{"formula": "Na2PdO3", "sg": "C2/m", "xc": "GGA-PBEsol", "calculated band gap [eV]": 1.07}
{"formula": "Bi2Rh", "sg": "C2/m", "experimental value": "Bi2Rh (P21/c): volume 24.14 Å³/atom (diffraction)", "xc": "HSEsol", "volume [Å³/atom]": 23.6}
{"formula": "ErFe2Si2", "sg": "I4/mmm", "case": "-2% biaxial strain in the (001) plane", "xc": "MS-B86bl", "remark": "doubtful", "density of states within about 0.2 eV of the Fermi level [states/eV per atom]": 1.494}
{"formula": "AgAlS2", "sg": "P4_2/m", "xc": "MACE-MPA-0 (machine-learned potential)", "remark": "without LO-TO splitting", "highest zone-center phonon frequency [cm-1]": 473}
{"formula": "Ta3MoSiP3", "sg": "Amm2", "xc": "GGA-PBEsol", "bulk modulus [GPa]": 209}
{"formula": "BeZnSi2Sb2P2", "sg": "C2", "xc": "r²SCAN", "volume [Å³/atom]": 21.6}
{"formula": "Ti4V2CN", "sg": "P-3m1", "xc": "MACE-MPA-0 (machine-learned potential)", "formation energy [eV/atom]": -0.56}
{"formula": "trigonal BaSi2", "xc": "r²SCAN", "phonon-limited resistivity at 300 K [μΩ cm]": 32.3}
{"formula": "Zr3Ir2In3", "sg": "P-62m", "xc": "vdW-DF-cx", "density of states within about 0.2 eV of the Fermi level [states/eV per atom]": 0.363}
{"formula": "CaC2-II", "sg": "C2/c", "experimental value": "density 2.17 g/cm³ (II, X-ray density), a = 6.6, b = 4.19, c = 7.31 Å (83 K, on the paper's own axes)", "xc": "HSE", "density [g/cm³]": 2.190, "mean distance to the nearest neighbour [Å]": 1.687, "lattice constant a [Å]": 6.633, "lattice constant b [Å]": 4.170, "lattice constant c [Å]": 7.329, "β of the conventional cell [°]": 106.4}
{"formula": "Y2Lu2O", "sg": "P4/mmm", "xc": "GGA-PBEsol", "phonon-limited resistivity at 300 K [μΩ cm]": 53.0}
{"formula": "Co6Zn3Si2Ge", "sg": "Cmmm", "case": "+2% biaxial strain in the (001) plane, other dimensions held", "xc": "SevenNet-0 (machine-learned potential)", "energy relative to the unstrained cell [meV/atom]": 12.43, "mean in-plane stress, positive in tension [GPa]": 8.193}
{"formula": "Ti3Te2", "sg": "I4/mmm", "xc": "r2SCAN+D3(BJ)-ATM", "density of states within about 0.4 eV of the Fermi level [states/eV per atom]": 0.771}
{"formula": "Cu2ZnIn2Se2S3", "sg": "Cm", "xc": "SCAN+rVV10", "remark": "doubtful: it includes the strain energy of another functional's geometry", "formation energy [eV/atom]": -0.63}
{"formula": "Cs2GeCl5I", "sg": "I4mm", "case": "+1.5% biaxial strain in the (110) plane", "xc": "r²SCAN", "calculated band gap [eV]": 1.50}
{"formula": "AlSb", "sg": "P4_2/mnm", "experimental value": "AlSb (F-43m): volume 28.86 Å³/atom (diffraction)", "xc": "optB88-vdW", "volume [Å³/atom]": 31.8}
{"formula": "Ti3GaAl2", "sg": "Cmmm", "xc": "r²SCAN", "electron-phonon coupling constant λ": 0.366, "electrons' mean free path at 300 K [nm]": 6.099}
{"formula": "Ru3Al2Si", "sg": "Cmmm", "xc": "GGA-PBEsol", "formation energy [eV/atom]": -0.72}
{"formula": "YAu2AgGa2", "sg": "P-3m1", "xc": "AM05", "volume [Å³/atom]": 18.4}
{"formula": "Mg2Zn2S3Te", "sg": "R3m", "case": "+1.5% biaxial strain in the (0001) plane, other dimensions held", "xc": "PBEsol+D3(BJ)", "energy relative to the unstrained cell [meV/atom]": 4.068, "mean in-plane stress, positive in tension [GPa]": 1.981}
{"formula": "CdMgS2", "sg": "Pmn2_1", "case": "+1.2% uniaxial strain along [001]", "xc": "HSE", "calculated band gap [eV]": 2.98}
{"formula": "KLiMg3O4", "sg": "Cm", "xc": "SevenNet-0+D3(BJ) (machine-learned potential)", "volume [Å³/atom]": 12.3}
{"formula": "BaCaAsF", "sg": "P4/nmm", "xc": "BEEF-vdW", "formation energy [eV/atom]": -2.21}
{"formula": "In4PSb3", "sg": "R3m", "xc": "HSE", "bulk modulus [GPa]": 48}
{"formula": "In4AsP3", "sg": "Cm", "xc": "r²SCAN", "mean electron effective mass [m_e]": 0.06}
{"formula": "Rh2CdZn3", "sg": "Cmmm", "xc": "HSE", "lowest optical phonon at the zone centre (negative if imaginary) [cm⁻¹]": 102.1}
{"formula": "AgAlSSe", "sg": "Pm", "xc": "r2SCAN+D3(BJ)", "remark": "without LO-TO splitting", "highest zone-center phonon frequency [cm-1]": 481}
{"formula": "Ba2CoIr3As4", "sg": "C222", "xc": "r²SCAN", "mean distance from Co to its 4 nearest neighbours [Å]": 2.355}
{"formula": "Zr3SSeTe4", "sg": "P3m1", "case": "-2% biaxial strain in the (0001) plane", "xc": "HSE03+SOC", "density of states within about 0.2 eV of the Fermi level [states/eV per atom]": 0.191}
{"formula": "CeCuGe", "sg": "P6_3/mmc", "experimental value": "saturation moment per atom 0.4 μB (powder, 4.2 K, magnetization to 35 T extrapolated to zero field)", "xc": "GGA-PBEsol", "net magnetic moment [μB/atom]": 0.31}
{"formula": "GaAl3N4", "sg": "Pm", "xc": "GGA-PBEsol", "shear modulus (Hill average) [GPa]": 116.2, "Young's modulus (Hill average) [GPa]": 292.0, "Poisson's ratio (Hill average)": 0.256, "Vickers hardness (empirical estimate) [GPa]": 17.55, "longitudinal speed of sound in a polycrystal [km/s]": 9.394}
{"formula": "CaMnCoP2", "sg": "I-4m2", "xc": "PET-OMat-S (machine-learned potential)", "shear modulus (Hill average) [GPa]": 70.72, "Young's modulus (Hill average) [GPa]": 160.9, "elastic constant C11 [GPa]": 233.5, "elastic constant C12 [GPa]": 59.75, "elastic constant C13 [GPa]": 36.78, "elastic constant C33 [GPa]": 65.18}